First-principles data

| Crystal | Symmetry | System | Method | Remark | Result | experiment |
|---|---|---|---|---|---|---|
| ordered FrZn0.5Cd0.5I3 | P-3m1, no. 164 | in the unit cell of Fr2MgZnI6 | GGA-PBEsol | without LO-TO splitting | highest phonon wavenumber at q = 0 (without LO–TO splitting) 150 cm^-1 | - |
| wurtzite zinc telluride | P63mc, no. 186 | - | r2SCAN meta-GGA | - | E_form -0.6 eV per atom | ZnTe (zincblende, F-43m): formation enthalpy -120.5 kJ/mol (298 K) |
| Cs3WO3F3 | R3, no. 146 | - | r²SCAN+D3(BJ) | doubtful | conduction-band effective mass 3.46 m₀ | - |
| ordered CdSe0.25Te0.75 | P3m1, no. 156 | - | PET-OMat-S (machine-learned potential) | - | lattice thermal conductivity at 300 K, averaged over x, y and z 3.490 W/m-K; phonon thermal conductivity κ_ph in the plane normal to c at 300 K 3.502 W/m-K; c-axis κ_lat at 300 K 3.468 W/m-K; direction-averaged lattice contribution to the thermal conductivity at 300 K with every element isotopically pure 3.528 W/m-K | - |
| B7N4P3 | I-4m2, no. 119 | - | PBEsol+D3(BJ) | - | calculated E_g 0.6 eV | - |
| Ti3In3Al2 | P-62m, no. 189 | - | r²SCAN+SOC | - | E_form -0.3 eV per atom | - |
| tungsten dioxydichloride (WO2Cl2) | Pmc21, no. 26 | - | GLLB-SC | - | calculated min. direct gap 3.840 eV | WO2Cl2 (Cc): band gap 2.8 eV (UV-vis diffuse reflectance) |
| SrZnCdF6 | P312, no. 149 | (0001)-plane biaxial strain: +2% | GGA-PBEsol | - | static relative permittivity 8 | - |
| Ba2AlTaO6 | Fm-3m | - | DFT-LDA | - | calculated E_g 3.6 eV | - |
| Ca5Pd | P-62m, no. 189 | - | r2SCAN meta-GGA | without LO-TO splitting | highest phonon wavenumber at q = 0 (without LO–TO splitting) 207 cm^-1 | - |
| Ta2CrMn2Fe | C2/m, no. 12 | - | r²SCAN+rVV10 | doubtful | density of states within about 0.2 eV of the Fermi energy 0.755 states/eV per atom; spin polarisation in the vicinity of the Fermi level 7.65 %; maximum local spin moment 2.298 μ_B | - |
| SrSc2HfO6 | P-3m1, no. 164 | - | r2SCAN meta-GGA | - | bulk modulus K 154 GPa | - |
| ordered Mg0.25Zn0.75Te0.5S0.25Se0.25 | Amm2, no. 38 | - | SevenNet-l3i5 (machine-learned potential) | - | volume 27 Å^3/atom | - |
| ordered Ti0.75Hf0.25Al2 | P3m1, no. 156 | - | GGA-PBEsol | - | E_form -0.4 eV per atom | - |
| TeAsBr | P3m1, no. 156 | in the unit cell of TeAsCl | DFT-LDA | without LO-TO splitting | highest phonon wavenumber at q = 0 (without LO–TO splitting) 242 cm^-1 | - |
| TaPt | Cmcm, no. 63 | - | HSE06 hybrid DFT | - | density of states within about 0.2 eV of the Fermi energy 0.542 states/eV per atom; avg. Fermi velocity v_F 4.328 10⁵ m/s | - |
| bcc sulfur(VI) fluoride | Im-3m, no. 229 | P = 4 GPa | PBEsol+D3(BJ) | - | volume 11 Å^3/atom | SF6 (C2/m) at ambient pressure: volume 12.64 Å³/atom (diffraction) |
| TiTa2Nb3 | P4/mmm, no. 123 | in the unit cell of TiTa2Mo3 | HSE06 hybrid DFT | - | density of states within about 0.2 eV of the Fermi energy 1.283 states/eV per atom | - |
| Na2CaHfTe4 | P2/m, no. 10 | P = 8 GPa | GGA-PBEsol | - | volume 25 Å^3/atom | - |
| double perovskite Ba2ErSbO6 | - | - | HSE06 hybrid DFT | doubtful: the run may have ended in a false, metastable or unconverged electronic or spin state | calculated E_g 0.0 eV | - |
| ordered CdS0.2Se0.8 | I-4, no. 82 | - | GGA-PBEsol | - | elastic constant C13 47.82 GPa; elastic constant C33 65.81 GPa; elastic constant C44 23.16 GPa; Poisson's ratio (Hill) 0.366; v_L (polycrystal) 3.686 km/s; isotropic aggregate V_S 1.695 km/s | - |
| B20 RuGe | P213 | -2% uniaxial strain along [001] | GGA-PBEsol | doubtful: the gap is so narrow that the bands may be crossed or inverted | calculated E_g 0.0 eV | unstrained RuGe (B20 cubic, P213): band gap 0.15 eV (ceramic, electrical resistivity) |
| β-HfMo2O8 | C2/c | - | PET-OMat-S (machine-learned potential) | - | lowest optical-branch frequency at the BZ center (negative for an imaginary mode) 64.82 cm^-1 | - |
| ordered CuAl0.5Ga0.5SSe | C2, no. 5 | - | r2SCAN meta-GGA | - | volume 20 Å^3/atom | - |
| In2Al2N3As | Pm | -3% biaxial strain in the (001) plane, other dimensions held | r2SCAN meta-GGA | - | lowest optical-branch frequency at the BZ center (negative for an imaginary mode) 52.35 cm^-1 | - |
| PoGa2Te4 | I4/m, no. 87 | - | r²SCAN+D3(BJ) | - | static relative permittivity 19 | - |
| SrPt2Al9 | P6/mmm, no. 191 | - | GGA-PBEsol | without LO-TO splitting | highest phonon wavenumber at q = 0 (without LO–TO splitting) 509 cm^-1 | - |
| LaInAlGe2 | P3m1 | - | r2SCAN meta-GGA | - | ρ(300 K) 40 μΩ·cm | - |
| Zr4AlC2As | P-6m2, no. 187 | - | GGA-PBEsol | - | bulk modulus K 145 GPa | - |
| Mg2RuZn | Imm2, no. 44 | - | GGA-PBEsol | - | volume 16 Å^3/atom | - |
| PbInFeF6 | P3m1, no. 156 | - | r²SCAN+rVV10 | - | net spin moment 0.6 Bohr magnetons per atom | - |
| ordered Mg0.25Zn0.75Se | Pmm2, no. 25 | - | GGA-PBEsol | - | directionally averaged hole effective mass (harmonic mean) 0.277 m₀; Voigt–Reuss–Hill shear modulus 23.89 GPa; Hill Young's modulus E_H 63.27 GPa; Poisson's ratio (Hill) 0.324; v_L (polycrystal) 4.380 km/s | - |